First-principles data

formula & symmetry & system & theory & remark & result & observed \\
\hline
Y4AlN5 & I4/mmm & on the lattice of Sc4AlN5 & GGA-PBEsol & - & calculated energy gap 0.0 eV & - \\
trigonal Mo$_2$SSe$_3$ & P-3m1, trigonal & - & HSE & - & calculated minimum direct band gap 1.273 eV & - \\
rock salt InN & Fm-3m, cubic & - & GGA-PBE & - & average DOS within approximately ±0.2 eV of the Fermi level 0.014 states/eV per atom; G$_{Hill}$ 95.88 GPa; aggregate Young's modulus Y (VRH) 240.1 GPa; elastic modulus C$_{11}$ 253.6 GPa; elastic modulus C$_{12}$ 115.0 GPa; elastic modulus C$_{44}$ 119.2 GPa & - \\
BN & - & sheet, +1.5% biaxial strain in its plane & HSE & - & calculated energy gap 5.7 eV & - \\
orthorhombic ZrHf$_3$O$_8$ & Amm2, orthorhombic & - & SevenNet-0 (machine-learned potential) & - & atomic volume 11 Å^3/atom & - \\
hexagonal ReSTe & P6$_3$mc, hexagonal & - & PBE+D3(BJ) & - & elastic modulus C$_{33}$ 70.36 GPa; elastic modulus C$_{44}$ 21.79 GPa & - \\
LiMg7 & P-6m2 & +1% biaxial strain in the (0001) plane & GGA-PBEsol & without LO-TO splitting & highest optical phonon frequency at Γ 286 1/cm & - \\
orthorhombic GaIn$_4$Sb$_5$ & Imm2, orthorhombic & sheared by +1.2% between the [010] and [100] axes & GGA-PBEsol & - & strain energy per atom 0.192 meV per atom; shear stress 0.166 GPa & - \\
trigonal B$_2$AlP$_2$As & P3m1, trigonal & +1.2% [0001] uniaxial strain & PBE+D3 & - & strain energy per atom 1.930 meV per atom; applied uniaxial stress (σ > 0 for tension) 3.373 GPa & - \\
NiCu6Al & R-3m & - & SevenNet-l3i5 (machine-learned potential) & - & atomic volume 12 Å^3/atom & - \\
orthorhombic Sn$_2$NiPd & Pmc2$_1$, orthorhombic & - & GGA-PBEsol & - & average DOS within approximately ±0.2 eV of the Fermi level 0.273 states/eV per atom & - \\
tetragonal Eu$_2$STe & P4/mmm, tetragonal & - & HSE & - & magnetic moment 3.5 μB/atom & - \\
monoclinic YGaIn$_2$N$_4$ & Pm, monoclinic & under 6 GPa & GGA-PBEsol & - & calculated minimum direct band gap 0.894 eV & - \\
Ni & Fm-3m & - & r²SCAN & - & ρ 9.252 g/cm3; average nearest-neighbor distance 2.461 angstrom; lattice constant a 3.480 angstrom; avg. NN distance at the Ni site (12 neighbors) 2.461 angstrom & density 8.902 g/cm³ (99.95% pure), a = 3.524 Å (fcc) \\
Pb2HfNbO6 & P4/mmm & +6.75% shear strain between [110] and [001] & optB88-vdW & - & calculated energy gap 0.0 eV & - \\
tetragonal BiScO$_2$Se & I4mm, tetragonal & - & GGA-PBE & - & lattice constant a 3.775 angstrom; unit-cell edge length c 11.99 angstrom; ρ 7.096 g/cm3; average nearest-neighbor distance 2.380 angstrom & - \\
RbCeOSe & Pmm2 & +2.4% biaxial strain in the (001) plane & GGA-PBEsol & - & average DOS within approximately ±0.2 eV of the Fermi level 1.561 states/eV per atom; average Fermi velocity 0.421 10⁵ m/s; near-E$_F$ spin polarization 97.50 %; largest atomic spin magnetic moment 0.755 μB; strain energy per atom 5.431 meV per atom; direction-averaged in-plane stress σ$_{ip}$ (positive for tension) 1.164 GPa & - \\
monoclinic B$_2$NP & Cm, monoclinic & +1.5% biaxial strain in (001), no Poisson relaxation & GFN1-xTB (tight binding) & - & calculated minimum direct band gap 1.812 eV & - \\
tetragonal GaLaBaO$_4$ & I4mm, tetragonal & - & GGA-PBE & - & atomic volume 15 Å^3/atom & GaLaBaO4 (P212121): volume 15.42 Å³/atom (diffraction) \\
trigonal AlSc$_2$BN$_4$ & P3m1, trigonal & under 8 GPa & r²SCAN & - & calculated minimum direct band gap 2.901 eV & - \\
hexagonal AlY$_2$N$_3$ & P6$_3$mc, hexagonal & using the In$_2$AlN$_3$ cell parameters & GGA-PBEsol & - & average nearest-neighbor distance 1.997 angstrom; avg. NN distance at the Y site (4 neighbors) 2.142 angstrom & - \\
rock salt CsI & - & +3% biaxial strain parallel to (001) & GGA-PBEsol & - & strain energy per atom 7.023 meV per atom; direction-averaged in-plane stress σ$_{ip}$ (positive for tension) 0.635 GPa & - \\
trigonal Ti$_3$CaBa$_2$O$_9$ & P-3m1, trigonal & - & r²SCAN+rVV10 & - & calculated energy gap 2.2 eV & - \\
trigonal Al$_2$InAs$_2$Sb & P3m1, trigonal & - & GGA-PBE & - & calculated energy gap 0.2 eV & - \\
tetragonal Mg$_3$SSe$_2$ & I-4m2, tetragonal & - & GGA-PBE & doubtful & hole effective mass m$_h$* harmonically averaged over directions 0.610 m0 & - \\
hexagonal NbP & P6$_3$/mmc, hexagonal & initialized in the wurtzite phase & GGA-PBE & doubtful: it includes the strain energy of another functional's geometry & formation energy from the elements -0.6 eV per atom & - \\
hexagonal VBe$_4$NaO$_7$ & P6$_3$mc, hexagonal & - & PBE+U & - & formation energy from the elements -2.8 eV per atom & - \\
monoclinic Zn$_2$CdMgO$_4$ & Pm, monoclinic & -0.8% biaxial strain parallel to (001) & GGA-PBE & - & longest center-to-vertex distance in the Zn coordination polyhedron 2.039 angstrom; ε$_{zz}$ (z normal to the (001) plane) 0.871 % & - \\
monoclinic FeNaO$_2$ & C2/m, monoclinic & -1% biaxial strain parallel to (001) & AM05 & - & largest atomic spin magnetic moment 3.578 μB; strain energy per atom 1.801 meV per atom; direction-averaged in-plane stress σ$_{ip}$ (positive for tension) -2.905 GPa & unstrained FeNaO2 (β, Pna21): ordered moment 4.2 μB (for Fe, 290 K) \\
monoclinic ZnTl$_2$Br$_4$ & P2$_1$, monoclinic & - & LDA & - & formation energy from the elements -1.0 eV per atom & - \\
hexagonal ZnLiSb & P6$_3$mc, hexagonal & -1.2% [010] uniaxial strain & LDA & - & average Poisson strain 0.336 % & - \\
orthorhombic FeGe$_2$ & Fmmm, orthorhombic & +1% biaxial strain parallel to (001) & GGA-PBEsol & - & magnetic moment 0.0 μB/atom & - \\